Relaxed structures from a DFT study of Fe on Si's site in Si2CN4 (Aea2)

They can include metastable forms and reference structures, such as a clean host or a free molecule. Learned potentials proposed many of the starting structures, and made any amorphous part.

A periodic cell (C12FeN48Si23, atomic moments summing to 3.7 μB), relaxed in r2SCAN with forces of up to 0.32 eV/Å left:
84
Lattice="10.9346 0 0 5.4673 -6.963 -7.2743 5.4673 6.963 -7.2743" pbc="T T T"
C 16.399 0.024 -14.335
C 11.044 -0.258 -14.23
C 19.162 -0.021 -11.96
N 13.773 -1.177 -11.873
N 19.318 -1.216 -11.932
C 13.677 0.025 -11.887
N 19.009 1.175 -11.934
N 13.583 1.227 -11.833
Si 7.713 -4.179 -9.777
Si 13.161 -4.161 -9.721
Si 15.906 -2.854 -9.737
Si 10.424 -2.824 -9.743
Si 11.462 2.819 -9.713
Si 16.957 2.768 -9.734
Si 8.72 4.131 -9.705
Si 14.228 4.135 -9.685
N 10.764 -1.189 -9.496
C 16.45 -0.054 -9.476
C 10.921 0.006 -9.495
N 16.607 1.141 -9.487
N 16.297 -1.246 -9.398
N 11.07 1.201 -9.433
N 17.119 -3.867 -9.115
N 11.648 -3.773 -8.978
N 8.911 -3.194 -8.995
N 14.392 -3.214 -8.976
N 7.527 3.125 -8.969
N 12.982 3.169 -8.972
N 15.737 3.712 -8.959
N 10.25 3.803 -8.972
Fe 6.023 -4.263 -7.274
Si 11.483 -4.13 -7.304
Si 8.769 -2.798 -7.329
Si 14.218 -2.832 -7.309
Si 7.71 2.786 -7.294
Si 13.094 2.784 -7.301
Si 15.877 3.961 -7.278
Si 10.39 4.172 -7.298
N 8.368 -1.187 -7.099
N 13.834 -1.21 -7.094
C 8.292 0.012 -7.084
C 13.621 -0.027 -7.091
N 5.819 -6.042 -7.019
N 11.095 -5.745 -7.025
N 8.227 1.211 -7.005
N 13.398 1.154 -7.037
N 10.766 5.794 -7.034
N 5.272 5.545 -6.825
N 12.994 -3.784 -6.551
N 11.596 3.189 -6.558
N 14.357 3.674 -6.559
N 8.864 3.836 -6.559
N 7.604 -3.746 -6.497
N 15.687 -3.151 -6.489
N 10.272 -3.15 -6.549
N 6.171 3.014 -6.547
Si 13.157 -4.158 -4.88
Si 10.43 -2.804 -4.861
Si 11.465 2.835 -4.88
Si 14.226 4.118 -4.905
Si 8.727 4.17 -4.876
Si 7.704 -4.117 -4.823
Si 4.941 -2.824 -4.836
Si 6.026 2.771 -4.847
N 5.334 -1.211 -4.553
N 10.834 -1.186 -4.608
C 10.951 0.015 -4.634
N 11.068 1.214 -4.603
C 5.496 -0.019 -4.548
N 5.662 1.172 -4.471
N 13.008 3.158 -4.174
N 10.256 3.832 -4.154
N 6.167 -3.796 -4.11
N 11.635 -3.81 -4.13
N 3.421 -3.189 -4.101
N 8.918 -3.135 -4.091
N 7.541 3.163 -4.123
N 4.803 3.767 -4.141
N 2.714 1.175 -2.29
C 2.769 -0.026 -2.237
C 8.235 -0.017 -2.156
N 8.021 1.169 -2.166
N 2.82 -1.229 -2.128
N 8.45 -1.202 -2.081

A periodic cell (C12FeN48Si23, charge +2, net moment 2 μB), relaxed in HSE06 with forces of up to 0.34 eV/Å left:
84
Lattice="10.9346 0 0 5.4673 -6.963 -7.2743 5.4673 6.963 -7.2743" pbc="T T T"
C 10.825 -0.164 -14.344
C 16.398 0.001 -14.297
C 13.659 0.018 -11.973
N 13.499 1.213 -12.008
N 13.798 -1.166 -11.918
N 19.34 -1.157 -11.932
C 19.157 0.027 -11.915
N 18.989 1.213 -11.861
Si 7.712 -4.151 -9.736
Si 13.156 -4.152 -9.698
Si 10.438 -2.799 -9.702
Si 15.87 -2.804 -9.722
Si 11.45 2.826 -9.678
Si 16.948 2.78 -9.721
Si 8.708 4.154 -9.662
Si 14.205 4.162 -9.675
C 10.951 0.007 -9.453
N 11.105 1.195 -9.456
N 16.608 1.156 -9.471
N 10.801 -1.182 -9.396
N 16.235 -1.205 -9.364
C 16.423 -0.024 -9.449
N 17.104 -3.808 -9.07
N 8.913 -3.166 -8.964
N 11.642 -3.787 -8.949
N 14.37 -3.184 -8.941
N 7.501 3.164 -8.937
N 12.964 3.211 -8.949
N 15.703 3.695 -8.947
N 10.233 3.794 -8.942
Fe 5.94 -4.255 -7.317
Si 11.484 -4.171 -7.28
Si 8.806 -2.78 -7.31
Si 14.121 -2.748 -7.307
Si 7.683 2.79 -7.275
Si 13.106 2.86 -7.275
Si 15.872 3.965 -7.285
Si 10.385 4.16 -7.268
N 5.487 5.61 -7.179
C 13.657 0.054 -7.058
N 5.233 -5.931 -6.961
N 11.142 -5.782 -6.987
N 13.84 -1.135 -7.032
C 8.173 -0.032 -7.013
N 8.039 1.15 -7.03
N 13.474 1.228 -7.029
N 10.713 5.789 -7.004
N 8.314 -1.229 -6.943
N 7.582 -3.764 -6.506
N 12.99 -3.755 -6.517
N 10.267 -3.193 -6.522
N 15.639 -3.084 -6.459
N 6.161 3.083 -6.5
N 11.611 3.209 -6.521
N 8.874 3.769 -6.525
N 14.366 3.778 -6.53
Si 8.733 4.153 -4.858
Si 14.216 4.17 -4.857
Si 7.688 -4.113 -4.783
Si 13.139 -4.13 -4.837
Si 10.416 -2.791 -4.841
Si 6.011 2.822 -4.807
Si 11.47 2.839 -4.847
Si 4.917 -2.777 -4.749
N 5.345 -1.173 -4.639
N 10.786 -1.165 -4.629
C 5.483 0.021 -4.592
C 10.943 0.025 -4.627
N 11.096 1.213 -4.578
N 5.63 1.2 -4.503
N 6.152 -3.771 -4.092
N 11.624 -3.771 -4.102
N 3.407 -3.16 -4.064
N 8.899 -3.147 -4.076
N 7.525 3.197 -4.091
N 13.012 3.183 -4.13
N 4.8 3.817 -4.105
N 10.249 3.827 -4.12
N 2.867 -1.183 -2.15
C 2.735 0.007 -2.164
C 8.26 0.007 -2.162
N 8.068 1.188 -2.183
N 8.471 -1.172 -2.078
N 2.595 1.199 -2.115

A periodic cell (C12FeN48Si23, charge +1, net moment 3 μB), relaxed in HSE06 with forces of up to 0.17 eV/Å left:
84
Lattice="10.9346 0 0 5.4673 -6.963 -7.2743 5.4673 6.963 -7.2743" pbc="T T T"
C 16.427 -0.02 -14.317
C 10.749 -0.024 -14.214
N 13.431 1.166 -11.969
N 19.27 -1.183 -11.869
C 13.669 -0.009 -11.925
C 19.129 0.009 -11.882
N 13.898 -1.181 -11.842
N 18.986 1.198 -11.844
Si 7.736 -4.163 -9.724
Si 13.155 -4.157 -9.711
Si 10.443 -2.798 -9.71
Si 15.88 -2.802 -9.712
Si 11.464 2.826 -9.698
Si 16.941 2.806 -9.707
Si 8.726 4.14 -9.682
Si 14.204 4.138 -9.705
C 10.955 0.009 -9.469
C 16.413 -0.007 -9.458
N 11.1 1.197 -9.466
N 16.554 1.18 -9.451
N 10.812 -1.181 -9.416
N 16.262 -1.197 -9.407
N 11.646 -3.785 -8.957
N 17.13 -3.789 -9.007
N 8.921 -3.17 -8.973
N 12.981 3.183 -8.954
N 15.718 3.768 -8.956
N 14.383 -3.203 -8.948
N 7.516 3.157 -8.947
N 10.248 3.787 -8.947
Fe 5.943 -4.218 -7.258
Si 11.478 -4.171 -7.288
Si 8.769 -2.789 -7.312
Si 14.162 -2.796 -7.295
Si 7.684 2.814 -7.272
Si 13.143 2.828 -7.279
Si 10.42 4.137 -7.27
Si 15.873 4.101 -7.286
N 13.75 -1.184 -7.057
C 13.661 0.014 -7.063
N 5.338 5.754 -7.057
N 11.106 -5.793 -7.037
N 8.362 -1.191 -7.018
C 8.198 -0.001 -7.032
N 8.03 1.182 -6.992
N 13.559 1.205 -7.025
N 10.813 5.755 -6.996
N 5.198 -5.782 -6.794
N 7.549 -3.787 -6.556
N 12.989 -3.794 -6.528
N 10.248 -3.207 -6.535
N 15.709 -2.996 -6.512
N 6.171 3.184 -6.523
N 11.63 3.153 -6.524
N 8.901 3.781 -6.526
N 14.362 3.795 -6.531
Si 10.407 -2.835 -4.857
Si 8.758 4.144 -4.852
Si 14.21 4.165 -4.854
Si 7.663 -4.151 -4.844
Si 13.148 -4.142 -4.847
Si 4.934 -2.766 -4.798
Si 6.012 2.846 -4.846
Si 11.488 2.791 -4.846
N 10.748 -1.199 -4.632
C 5.459 0.038 -4.58
C 10.94 -0.017 -4.621
N 5.617 1.222 -4.588
N 11.13 1.166 -4.558
N 5.296 -1.15 -4.518
N 6.158 -3.759 -4.105
N 11.631 -3.786 -4.104
N 3.42 -3.164 -4.087
N 8.896 -3.212 -4.102
N 7.528 3.195 -4.104
N 13.017 3.154 -4.12
N 4.8 3.825 -4.113
N 10.271 3.769 -4.102
N 8.387 -1.195 -2.181
C 2.739 -0.012 -2.164
C 8.22 -0.008 -2.217
N 8.056 1.178 -2.201
N 2.869 -1.201 -2.124
N 2.601 1.181 -2.14

A periodic cell (C12FeN48Si23, net moment 4 μB), relaxed in HSE06 with forces of up to 0.36 eV/Å left:
84
Lattice="10.9346 0 0 5.4673 -6.963 -7.2743 5.4673 6.963 -7.2743" pbc="T T T"
C 10.791 -0.118 -14.282
C 16.412 0.008 -14.335
N 13.916 -1.151 -11.85
N 19.311 -1.179 -11.904
C 13.667 0.022 -11.893
C 19.138 0.009 -11.905
N 13.414 1.194 -11.892
N 18.962 1.192 -11.859
Si 7.73 -4.171 -9.74
Si 13.167 -4.131 -9.697
Si 10.431 -2.795 -9.711
Si 15.907 -2.85 -9.704
Si 11.453 2.849 -9.709
Si 16.935 2.773 -9.711
Si 8.701 4.133 -9.667
Si 14.211 4.151 -9.694
N 10.774 -1.162 -9.459
C 10.945 0.024 -9.487
C 16.425 -0.043 -9.467
N 16.557 1.147 -9.469
N 11.114 1.21 -9.469
N 16.291 -1.232 -9.415
N 17.136 -3.854 -9.055
N 11.654 -3.754 -8.954
N 8.921 -3.183 -8.973
N 12.961 3.225 -8.954
N 15.711 3.719 -8.952
N 14.402 -3.206 -8.93
N 7.501 3.134 -8.933
N 10.227 3.785 -8.938
Fe 5.929 -4.22 -7.262
Si 11.484 -4.137 -7.283
Si 8.76 -2.818 -7.303
Si 14.179 -2.766 -7.269
Si 7.688 2.79 -7.26
Si 13.127 2.842 -7.286
Si 15.886 4.038 -7.284
Si 10.398 4.158 -7.271
N 13.639 -1.166 -7.158
N 11.116 -5.769 -7.053
N 8.394 -1.193 -7.055
C 13.582 0.028 -7.115
N 5.458 5.653 -7.076
C 8.247 -0.005 -7.043
N 8.103 1.182 -6.977
N 13.508 1.223 -7.035
N 10.774 5.785 -7.022
N 5.235 -5.884 -6.875
N 7.57 -3.782 -6.531
N 12.986 -3.775 -6.519
N 10.26 -3.185 -6.529
N 15.657 -2.975 -6.459
N 6.161 3.1 -6.516
N 11.622 3.197 -6.527
N 8.88 3.804 -6.524
N 14.365 3.791 -6.54
Si 10.403 -2.822 -4.851
Si 11.488 2.815 -4.854
Si 14.223 4.157 -4.865
Si 7.649 -4.117 -4.846
Si 13.137 -4.138 -4.846
Si 4.894 -2.741 -4.798
Si 6.024 2.822 -4.826
Si 8.756 4.17 -4.848
N 10.761 -1.188 -4.611
C 10.95 -0.004 -4.63
N 11.136 1.18 -4.601
C 5.45 0.036 -4.468
N 5.674 1.211 -4.504
N 5.227 -1.137 -4.365
N 11.616 -3.792 -4.101
N 6.141 -3.731 -4.105
N 3.392 -3.175 -4.061
N 8.889 -3.18 -4.093
N 7.532 3.222 -4.092
N 13.023 3.165 -4.139
N 4.808 3.815 -4.116
N 10.265 3.779 -4.109
C 2.749 -0.024 -2.178
C 8.246 0.01 -2.199
N 2.674 1.172 -2.216
N 8.029 1.187 -2.212
N 2.82 -1.219 -2.085
N 8.468 -1.169 -2.137

A periodic cell (C12FeN48Si23, charge -1, net moment 5 μB), relaxed in HSE06 with forces of up to 0.12 eV/Å left:
84
Lattice="10.9346 0 0 5.4673 -6.963 -7.2743 5.4673 6.963 -7.2743" pbc="T T T"
C 16.388 0.029 -14.341
C 10.826 -0.138 -14.157
N 19.358 -1.176 -11.906
N 13.851 -1.147 -11.9
C 19.141 0.003 -11.91
N 18.909 1.177 -11.858
C 13.662 0.037 -11.842
N 13.474 1.216 -11.724
Si 7.697 -4.172 -9.746
Si 13.166 -4.122 -9.703
Si 15.912 -2.867 -9.717
Si 10.412 -2.807 -9.711
Si 16.933 2.773 -9.715
Si 11.461 2.85 -9.716
Si 8.699 4.126 -9.677
Si 14.225 4.158 -9.692
N 10.746 -1.16 -9.488
C 10.926 0.025 -9.498
C 16.436 -0.05 -9.486
N 16.558 1.144 -9.487
N 11.102 1.212 -9.458
N 16.316 -1.24 -9.435
N 17.097 -3.901 -9.096
N 11.652 -3.746 -8.956
N 8.909 -3.202 -8.964
N 12.971 3.222 -8.96
N 15.719 3.72 -8.952
N 14.391 -3.183 -8.947
N 7.507 3.119 -8.943
N 10.232 3.793 -8.949
Si 11.483 -4.115 -7.281
Si 8.742 -2.862 -7.276
Si 14.172 -2.746 -7.281
Si 7.694 2.769 -7.269
Si 13.141 2.851 -7.29
Si 15.92 4.075 -7.282
Si 10.396 4.167 -7.284
Fe 5.894 -4.244 -7.24
N 13.548 -1.162 -7.205
C 8.242 -0.031 -7.052
C 13.548 0.034 -7.132
N 11.081 -5.746 -7.047
N 8.336 -1.223 -7.048
N 8.158 1.167 -7.005
N 13.528 1.23 -7.021
N 5.517 5.631 -7.026
N 10.758 5.803 -7.038
N 5.243 -5.927 -6.701
N 14.381 3.792 -6.551
N 7.614 -3.845 -6.497
N 12.995 -3.78 -6.53
N 10.288 -3.131 -6.533
N 15.647 -2.919 -6.478
N 6.165 3.055 -6.528
N 11.631 3.219 -6.54
N 8.881 3.798 -6.538
Si 13.137 -4.145 -4.857
Si 11.486 2.846 -4.865
Si 8.744 4.183 -4.866
Si 14.236 4.152 -4.881
Si 7.675 -4.117 -4.838
Si 10.415 -2.796 -4.849
Si 4.895 -2.748 -4.815
Si 6.03 2.807 -4.837
N 10.792 -1.167 -4.573
C 10.954 0.021 -4.63
N 11.114 1.208 -4.639
C 5.452 0.022 -4.454
N 5.711 1.19 -4.497
N 5.193 -1.142 -4.337
N 13.022 3.184 -4.152
N 11.622 -3.782 -4.106
N 6.15 -3.723 -4.107
N 3.401 -3.2 -4.066
N 8.904 -3.146 -4.091
N 7.537 3.216 -4.102
N 4.805 3.784 -4.114
N 10.258 3.813 -4.137
N 2.699 1.164 -2.286
C 2.744 -0.032 -2.221
C 8.247 0.017 -2.183
N 8.042 1.197 -2.2
N 2.796 -1.228 -2.112
N 8.451 -1.165 -2.12

A periodic cell (C12FeN48Si23, charge -2, net moment 4 μB), relaxed in HSE06:
84
Lattice="10.9346 0 0 5.4673 -6.963 -7.2743 5.4673 6.963 -7.2743" pbc="T T T"
C 16.399 0.042 -14.352
C 10.68 -0.164 -14.152
N 19.361 -1.183 -11.919
N 13.876 -1.126 -11.862
C 19.141 -0.004 -11.914
C 13.655 0.057 -11.841
N 13.44 1.232 -11.756
N 18.896 1.167 -11.847
Si 7.703 -4.199 -9.754
Si 13.176 -4.114 -9.701
Si 15.947 -2.92 -9.689
Si 10.413 -2.809 -9.715
Si 16.936 2.746 -9.71
Si 11.467 2.862 -9.723
Si 8.694 4.115 -9.663
Si 14.241 4.16 -9.684
N 10.735 -1.152 -9.523
C 16.45 -0.085 -9.475
C 10.931 0.03 -9.52
N 16.553 1.115 -9.499
N 11.123 1.215 -9.471
N 16.347 -1.274 -9.407
N 17.107 -3.985 -9.153
N 11.662 -3.732 -8.953
N 8.917 -3.216 -8.971
N 12.971 3.239 -8.955
N 14.401 -3.191 -8.944
N 7.512 3.092 -8.934
N 15.729 3.703 -8.945
N 10.23 3.782 -8.937
Si 11.497 -4.096 -7.275
Si 8.743 -2.864 -7.282
Si 14.192 -2.726 -7.277
N 13.476 -1.16 -7.294
Si 7.701 2.772 -7.254
Si 13.139 2.854 -7.287
Si 15.936 4.088 -7.275
Si 10.394 4.177 -7.277
Fe 5.826 -4.309 -7.215
C 13.497 0.031 -7.177
N 11.1 -5.735 -7.05
N 8.417 -1.191 -7.122
C 8.296 -0.007 -7.063
N 10.765 5.817 -7.06
N 8.198 1.19 -6.957
N 13.498 1.226 -7.029
N 5.55 5.617 -6.964
N 15.876 -5.982 -6.748
N 14.389 3.784 -6.558
N 7.622 -3.8 -6.498
N 13.006 -3.768 -6.522
N 10.302 -3.118 -6.533
N 15.632 -2.8 -6.452
N 6.166 3.037 -6.528
N 11.631 3.235 -6.533
N 8.876 3.827 -6.532
Si 7.662 -4.086 -4.867
Si 13.143 -4.149 -4.854
Si 11.493 2.853 -4.853
Si 14.249 4.144 -4.89
Si 8.755 4.207 -4.852
Si 10.418 -2.798 -4.845
Si 4.879 -2.713 -4.808
Si 6.043 2.804 -4.837
N 11.105 1.208 -4.67
N 10.814 -1.171 -4.561
C 10.96 0.02 -4.636
N 5.74 1.183 -4.504
C 5.446 0.027 -4.397
N 5.159 -1.123 -4.222
N 13.046 3.166 -4.171
N 11.622 -3.794 -4.101
N 6.147 -3.69 -4.105
N 8.908 -3.142 -4.081
N 7.544 3.231 -4.101
N 4.816 3.777 -4.117
N 10.266 3.824 -4.132
N 3.397 -3.212 -4.046
N 2.781 1.142 -2.341
C 2.775 -0.049 -2.229
C 8.258 0.019 -2.181
N 8.004 1.188 -2.23
N 2.779 -1.246 -2.079
N 8.501 -1.156 -2.096

A periodic cell (C12FeN48Si23, charge -4, net moment 2 μB), relaxed in HSE06 with forces of up to 0.11 eV/Å left:
84
Lattice="10.9346 0 0 5.4673 -6.963 -7.2743 5.4673 6.963 -7.2743" pbc="T T T"
C 11.152 -0.109 -14.374
C 16.376 0.009 -14.307
C 13.536 0.09 -11.962
N 13.571 -1.113 -11.92
C 19.159 -0.016 -11.865
N 13.495 1.286 -11.945
N 19.41 -1.183 -11.845
N 18.901 1.157 -11.825
N 15.642 -2.936 -11.411
N 16.768 -4.415 -9.828
Si 13.141 -4.138 -9.688
Si 10.431 -2.85 -9.701
Si 11.471 2.825 -9.665
Si 16.913 2.796 -9.657
Si 7.6 -4.224 -9.601
Si 15.893 -2.922 -9.626
Si 8.731 4.128 -9.639
Si 14.194 4.126 -9.634
N 10.917 -1.217 -9.532
N 16.197 -1.183 -9.515
C 11.009 -0.024 -9.515
C 16.372 -0.009 -9.462
N 11.108 1.173 -9.459
N 16.539 1.191 -9.353
N 8.945 -3.165 -8.954
N 11.623 -3.829 -8.925
N 14.287 -3.154 -8.933
N 7.5 3.154 -8.92
N 12.962 3.177 -8.868
N 10.237 3.73 -8.869
N 15.714 3.784 -8.908
Fe 6.108 -3.993 -7.827
N 6.09 -5.989 -7.296
Si 8.765 -2.768 -7.296
Si 11.46 -4.137 -7.236
Si 14.202 -2.824 -7.242
N 8.678 -1.05 -7.213
Si 7.66 2.84 -7.242
Si 13.065 2.826 -7.158
Si 10.405 4.117 -7.179
Si 15.869 4.166 -7.224
N 13.619 -1.208 -7.069
C 8.372 0.092 -7.087
N 10.767 5.786 -7.066
N 11.055 -5.763 -6.958
C 13.538 -0.015 -7.038
N 13.444 1.182 -6.97
N 8.099 1.252 -6.918
N 5.24 5.722 -6.825
N 12.973 -3.818 -6.489
N 7.539 -3.475 -6.454
N 10.291 -3.135 -6.492
N 15.645 -3.105 -6.48
N 6.136 3.118 -6.514
N 14.358 3.746 -6.499
N 8.828 3.871 -6.519
N 11.603 3.221 -6.369
Si 7.636 -4.018 -4.903
Si 4.898 -2.84 -4.862
Si 13.126 -4.16 -4.815
Si 10.398 -2.799 -4.804
N 10.945 1.192 -4.81
Si 6.026 2.785 -4.839
Si 14.242 4.118 -4.83
Si 8.676 4.261 -4.843
C 10.863 0.015 -4.653
N 5.726 1.147 -4.56
N 10.777 -1.185 -4.486
C 5.455 -0.024 -4.534
Si 11.418 2.847 -4.48
N 5.192 -1.188 -4.449
N 11.611 -3.791 -4.061
N 7.52 3.195 -4.09
N 13.073 3.195 -4.071
N 4.826 3.75 -4.096
N 6.149 -3.731 -4.046
N 3.412 -3.238 -4.026
N 8.894 -3.172 -4.029
N 2.903 1.155 -2.388
C 2.877 -0.027 -2.243
C 8.189 -0.014 -2.164
N 8.021 1.171 -2.198
N 2.877 -1.23 -2.074
N 8.33 -1.204 -2.089

A periodic cell (C12FeN48Si23, charge -3, net moment 3 μB), relaxed in HSE06 with forces of up to 0.11 eV/Å left:
84
Lattice="10.9346 0 0 5.4673 -6.963 -7.2743 5.4673 6.963 -7.2743" pbc="T T T"
C 16.43 0.027 -14.343
C 21.601 -0.128 -14.241
N 19.335 -1.191 -11.915
C 19.157 -0.004 -11.917
C 13.625 0.065 -11.872
N 13.921 -1.104 -11.84
N 13.342 1.227 -11.84
N 18.953 1.175 -11.849
Si 7.739 -4.242 -9.778
Si 13.178 -4.112 -9.696
Si 10.414 -2.815 -9.717
Si 16.928 2.715 -9.69
Si 11.458 2.87 -9.718
Si 14.232 4.139 -9.684
Si 15.986 -2.981 -9.631
Si 8.683 4.11 -9.633
N 10.744 -1.156 -9.539
C 16.488 -0.124 -9.453
C 10.933 0.028 -9.534
N 11.118 1.214 -9.486
N 16.427 -1.317 -9.418
N 16.551 1.086 -9.446
N 17.125 -4.12 -9.269
N 8.921 -3.223 -8.977
N 11.658 -3.742 -8.949
N 14.392 -3.184 -8.945
N 7.506 3.075 -8.917
N 12.96 3.232 -8.941
N 15.727 3.701 -8.945
N 10.219 3.766 -8.91
N 13.375 -1.159 -7.384
Fe 5.678 -4.12 -7.306
Si 11.515 -4.102 -7.268
Si 8.74 -2.867 -7.287
Si 14.195 -2.696 -7.274
Si 13.132 2.843 -7.271
Si 15.937 4.122 -7.273
Si 10.397 4.163 -7.252
N 8.524 -1.162 -7.173
C 13.444 0.024 -7.219
Si 7.695 2.776 -7.233
C 8.336 0.008 -7.065
N 15.888 -5.942 -6.968
N 11.149 -5.752 -7.045
N 13.496 1.214 -7.026
N 10.784 5.804 -7.049
N 8.185 1.196 -6.911
N 5.541 5.629 -6.906
N 14.386 3.783 -6.566
N 13.014 -3.751 -6.503
N 7.572 -3.717 -6.513
N 10.299 -3.155 -6.527
N 6.159 3.052 -6.523
N 11.625 3.215 -6.509
N 8.873 3.833 -6.514
N 15.587 -2.566 -6.396
Si 7.605 -4.063 -4.909
Si 14.251 4.14 -4.899
Si 13.155 -4.142 -4.838
Si 10.404 -2.842 -4.836
Si 4.865 -2.645 -4.771
Si 6.049 2.815 -4.836
Si 11.495 2.828 -4.815
Si 8.771 4.218 -4.829
N 11.119 1.165 -4.689
C 10.959 -0.02 -4.637
N 10.798 -1.211 -4.549
N 5.753 1.189 -4.513
C 5.443 0.049 -4.317
N 13.08 3.125 -4.199
N 11.617 -3.834 -4.09
N 6.127 -3.652 -4.087
N 8.896 -3.191 -4.073
N 5.15 -1.088 -4.064
N 7.545 3.245 -4.094
N 4.817 3.777 -4.119
N 10.266 3.804 -4.109
N 3.385 -3.19 -4.018
N 2.907 1.119 -2.375
N 8.001 1.181 -2.252
C 2.828 -0.065 -2.218
C 8.254 0.011 -2.2
N 8.486 -1.167 -2.124
N 2.764 -1.256 -2.025

A periodic cell (C12FeN48Si23, charge +1, net moment 1 μB), relaxed in HSE06 with forces of up to 0.11 eV/Å left:
84
Lattice="10.9346 0 0 5.4673 -6.963 -7.2743 5.4673 6.963 -7.2743" pbc="T T T"
C 10.843 -0.017 -14.363
C 16.439 -0.014 -14.31
N 13.425 1.151 -11.971
C 13.675 -0.021 -11.918
C 19.148 0.015 -11.886
N 19.023 1.207 -11.878
N 13.916 -1.19 -11.828
N 19.279 -1.177 -11.848
Si 7.735 -4.168 -9.697
Si 13.145 -4.162 -9.706
Si 10.435 -2.8 -9.698
Si 15.871 -2.815 -9.7
Si 11.469 2.821 -9.687
Si 16.947 2.795 -9.707
Si 8.732 4.138 -9.683
Si 14.208 4.135 -9.703
C 10.956 0.007 -9.452
C 16.426 -0.023 -9.461
N 16.572 1.164 -9.462
N 10.8 -1.181 -9.412
N 16.277 -1.214 -9.406
N 11.113 1.194 -9.438
N 8.915 -3.17 -8.955
N 11.639 -3.784 -8.949
N 17.136 -3.771 -8.933
N 14.375 -3.205 -8.947
N 7.52 3.156 -8.946
N 12.981 3.193 -8.941
N 10.25 3.784 -8.942
N 15.72 3.752 -8.95
Si 11.478 -4.163 -7.278
Si 8.754 -2.782 -7.296
Si 14.165 -2.778 -7.299
Si 7.687 2.817 -7.268
Si 13.146 2.834 -7.266
Si 10.418 4.143 -7.264
Si 15.872 4.098 -7.282
Fe 5.935 -4.17 -7.247
N 5.339 -5.759 -7.077
N 13.768 -1.167 -7.07
C 13.675 0.03 -7.061
N 5.335 5.762 -7.05
N 11.135 -5.789 -7.012
N 8.357 -1.184 -7.004
C 8.202 0.007 -7.021
N 8.045 1.191 -6.984
N 13.579 1.221 -7.008
N 10.811 5.762 -7.007
N 7.498 -3.763 -6.549
N 12.991 -3.766 -6.523
N 10.235 -3.217 -6.527
N 15.721 -3.057 -6.517
N 6.173 3.19 -6.521
N 11.632 3.164 -6.513
N 8.902 3.785 -6.518
N 14.362 3.811 -6.519
Si 10.4 -2.84 -4.852
Si 7.655 -4.17 -4.843
Si 13.151 -4.136 -4.848
Si 4.947 -2.77 -4.797
Si 6.008 2.841 -4.845
Si 11.493 2.787 -4.838
Si 8.759 4.135 -4.841
Si 14.207 4.168 -4.837
N 10.746 -1.205 -4.62
C 5.473 0.032 -4.59
C 10.949 -0.025 -4.616
N 5.616 1.217 -4.597
N 11.154 1.157 -4.561
N 5.327 -1.16 -4.53
N 6.154 -3.775 -4.096
N 11.631 -3.79 -4.103
N 3.425 -3.158 -4.093
N 8.889 -3.227 -4.101
N 7.521 3.194 -4.098
N 13.006 3.172 -4.087
N 10.265 3.743 -4.085
N 4.796 3.816 -4.1
N 8.422 -1.193 -2.174
C 2.739 -0.016 -2.16
C 8.222 -0.012 -2.215
N 8.029 1.17 -2.205
N 2.864 -1.205 -2.123
N 2.604 1.177 -2.136

A periodic cell (C12FeN48Si23, charge +2, net moment 2 μB), relaxed in DD-RSH-CAM with forces of up to 0.11 eV/Å left:
84
Lattice="10.9346 0 0 5.4673 -6.963 -7.2743 5.4673 6.963 -7.2743" pbc="T T T"
C 16.387 0.017 -14.35
C 10.874 -0.245 -14.193
N 19.32 -1.178 -11.967
C 13.681 0.029 -11.977
C 19.142 0.003 -11.955
N 13.501 1.214 -12.027
N 13.845 -1.145 -11.916
N 18.976 1.181 -11.916
Si 7.774 -4.168 -9.778
Si 15.816 -2.744 -9.764
Si 13.159 -4.148 -9.692
Si 10.451 -2.781 -9.717
Si 11.447 2.849 -9.697
Si 16.963 2.797 -9.716
Si 8.714 4.147 -9.673
Si 14.217 4.167 -9.658
N 10.731 -1.146 -9.461
C 10.926 0.032 -9.504
C 16.476 -0.017 -9.47
N 16.674 1.147 -9.492
N 11.117 1.207 -9.505
N 16.282 -1.197 -9.396
N 17.143 -3.704 -9.075
N 8.93 -3.202 -8.955
N 11.659 -3.741 -8.944
N 14.406 -3.218 -8.925
N 7.499 3.194 -8.922
N 12.953 3.235 -8.949
N 15.706 3.67 -8.929
N 10.223 3.79 -8.936
Si 11.498 -4.15 -7.279
Si 8.856 -2.757 -7.304
Si 14.161 -2.762 -7.264
Si 7.698 2.791 -7.271
Si 13.077 2.814 -7.29
Si 15.846 3.876 -7.265
Si 10.386 4.177 -7.273
Fe 5.897 -4.189 -7.228
N 11.116 -5.771 -7.065
N 13.7 -1.163 -7.148
C 8.211 -0.016 -7.059
C 13.554 0.014 -7.133
N 8.065 1.156 -7.057
N 13.393 1.191 -7.087
N 8.352 -1.207 -7.02
N 10.711 5.808 -7.042
N 5.573 -6.032 -6.893
N 5.234 5.542 -6.872
N 12.99 -3.775 -6.517
N 7.62 -3.709 -6.46
N 10.287 -3.185 -6.508
N 6.187 3.086 -6.493
N 11.606 3.228 -6.517
N 14.349 3.692 -6.523
N 8.878 3.78 -6.524
N 15.625 -3.037 -6.439
Si 11.468 2.831 -4.859
Si 8.72 4.163 -4.867
Si 14.217 4.153 -4.873
Si 13.154 -4.143 -4.849
Si 4.904 -2.751 -4.787
Si 10.438 -2.79 -4.832
Si 6.013 2.801 -4.8
Si 7.711 -4.108 -4.736
N 10.767 -1.151 -4.635
C 10.942 0.028 -4.63
N 11.112 1.208 -4.574
N 5.279 -1.149 -4.459
C 5.461 0.024 -4.505
N 5.642 1.201 -4.492
N 11.646 -3.764 -4.092
N 6.169 -3.731 -4.098
N 3.417 -3.194 -4.051
N 7.518 3.221 -4.079
N 13.009 3.181 -4.138
N 4.787 3.794 -4.104
N 10.236 3.808 -4.126
N 8.934 -3.158 -4.049
N 2.875 -1.167 -2.165
C 2.667 -0.003 -2.176
C 8.264 0.012 -2.172
N 8.048 1.183 -2.183
N 8.507 -1.155 -2.102
N 2.429 1.176 -2.116
